DFT results

| Formula | Symmetry | Case | Functional | Remark | Result | expt. |
|---|---|---|---|---|---|---|
| La2ReH6 | Fm-3m | - | r2SCAN | - | G 8 GPa; Young's modulus E 24 GPa | - |
| K2VTe3O12 | R-3m | - | r2SCAN+rVV10 | - | density 4.67 g cm⁻³; energy above the convex hull of competing phases -1 meV per atom; cohesive energy 4.31 eV atom⁻¹ | - |
| GeB3O6 | P21/c | - | r2SCAN | - | density 2.47 g cm⁻³; cohesive energy 6.22 eV atom⁻¹ | - |
| Hf3Zr2Nb3N8 | Cmme | V_N× | r2SCAN | - | vacancy-induced change in total magnetic moment 0.00 μ_B | - |
| SrMgHf2O6 | P42/nmc | (101) surface | r2SCAN | - | surface energy σ 1.50 J m-2 | - |
| Zr2Si(3 1 2) surface | I4/mcm | - | r2SCAN | - | work function φ 3.69 eV | - |
| Cu6GeMoS8(3 3 1) surface | F-43m | - | r2SCAN | perhaps lowered by a distortion | surface energy σ 0.57 J m-2 | - |
| Ca2Pd3Ag14 | R-3m | - | r2SCAN | - | density 8.78 g cm⁻³; energy above the convex hull of competing phases 33 meV per atom; cohesive energy 3.14 eV atom⁻¹; total density of states (TDOS) at E_F 0.29 per eV per atom | - |
| TeSe | P3_221 | H_i | r2SCAN+rVV10, against HSE06's band edges | relaxed again to a volume 9% larger than its try's | donor ionization energy ΔE_D from the conduction band edge 0.36 eV; acceptor energy level E_A measured from the top of the valence band 0.67 eV; trap depth of the deepest defect level, relative to the nearest band edge 0.36 eV; defect formation energy of interstitial hydrogen in the +1 charge state for E_F at the top of the valence band 1.05 eV | - |
| FeAsO4 | P-1 | - | r2SCAN+U+rVV10 | - | mean atomic volume 13.0 Å3/atom | FeAsO4 (P21/c): volume = 12.36 Å³/atom (diffraction) |
| MgHfI3Cl3 | R3 | - | r2SCAN+rVV10 | - | K_0 15 GPa | - |
| Zr19Te20 | P6_3/mmc | - | r2SCAN | - | total magnetic moment per atom 0.00 μB per atom | - |
| KLiSn2O2F6 | Pnma | - | HSE06 | - | calculated min. direct gap 4.86 eV; density 3.98 g cm⁻³ | - |
| Sc3RuCl4(1 0 0) surface | I4/m | - | r2SCAN+rVV10 | - | work function φ 4.30 eV | - |
| Gd2NH(10-14) surface | R-3m | - | r2SCAN | - | work function φ 2.90 eV | - |
| eta-MgZn2(0001) surface | P6_3/mmc | - | r2SCAN | - | surface energy σ 1.01 J m-2 | - |